[r²SCAN] MnRh [Pm-3m], +0.8% biaxial strain in the (110) plane: lowest optical phonon at the zone centre (negative if imaginary) = 223.1 cm⁻¹
[r²SCAN] BeZn4Se3Te2 [Imm2], uniaxial [010] strain of -0.5%: static dielectric constant = 9.7
[GGA-PBEsol] V3InC2 [P63/mmc]: elastic constant C33 = 343.2 GPa, elastic constant C44 = 131.4 GPa, Poisson's ratio (Hill average) = 0.222, longitudinal speed of sound in a polycrystal = 7.340 km/s, transverse speed of sound in a polycrystal = 4.386 km/s, elastic Debye temperature = 639.8 K
[MACE-MPA-0 (machine-learned potential)] V4InSiC2 [P-6m2]: elastic constant C44 = 80.97 GPa, Poisson's ratio (Hill average) = 0.281, longitudinal speed of sound in a polycrystal = 6.699 km/s, transverse speed of sound in a polycrystal = 3.699 km/s, elastic Debye temperature = 530.8 K
[LDA] Cd3ZnS2Te2 [R3m]: volume = 27.2 Å³/atom
[r2SCAN+rVV10] TlSnBr3 [R-3], on the lattice of TlSnCl3: calculated smallest direct gap = 2.799 eV
[BEEF-vdW] Rh2Sn3Si [Fmm2]: volume = 19.1 Å³/atom
[EAM (force field)] TiPtAl [P6_3/mmc], uniaxial [11-20] strain of +2.4% (remark: without LO-TO splitting): highest zone-center phonon frequency = 313 cm-1
[GGA-PBEsol] ScBiSbInO6 [R3], pressure: 6 GPa: calculated band gap = 2.45 eV
[TM] Zn4Sn3GeN8 [P1]: hole mass (harmonic mean over directions) = 0.240 m_e
[PBEsol+DMFT] SrNiO3 [Pm-3m]: largest lasting moment of a d shell in the paramagnet = 0.071 μB, largest instantaneous moment of a d shell = 1.208 μB, mass enhancement of the quasiparticles = 1.080
[HSE06] SnSTe [I2_12_12_1], uniaxial [100] strain of -3%: calculated band gap = 1.78 eV
[EAM (force field)] Ti2WNi [Fm-3m], uniaxial [001] strain of +0.5%: volume = 15.8 Å³/atom
[GGA-PBEsol] CaHgI2 [R-3m], +1.5% biaxial strain in the (11-20) plane: lowest optical phonon at the zone centre (negative if imaginary) = 15.63 cm⁻¹, mean electronic relative permittivity = 4.056, long-wavelength refractive index (mean over directions) = 2.014
[optPBE-vdW] TiWS2Te2 [P-6m2], uniaxial [11-20] strain of +2%: volume = 23.5 Å³/atom
[SCAN+rVV10] cubic Nb3Sn: formation energy = -0.27 eV/atom; vs experimental value: NbSn0.3333 (alloy, Pm-3n): formation enthalpy -21.59 kJ/mol (298 K, Knudsen effusion mass spectrometry at high temperature)